Simulation summary

Formula, System, Method, Theoretical min. direct gap [eV], observed
Mo₂SeS₃, "free-standing 2D crystal, uniaxial strain εxx = +1.6%, x ∥ shortest lattice vector", r2SCAN meta-GGA, 1.779, -
rutile GeO₂, +1% equibiaxial strain in (100), GW (G0W0 from PBE), 2.816, "unstrained GeO2 (rutile, P42/mnm): band gap 4.68 eV (10 K, optical absorption)"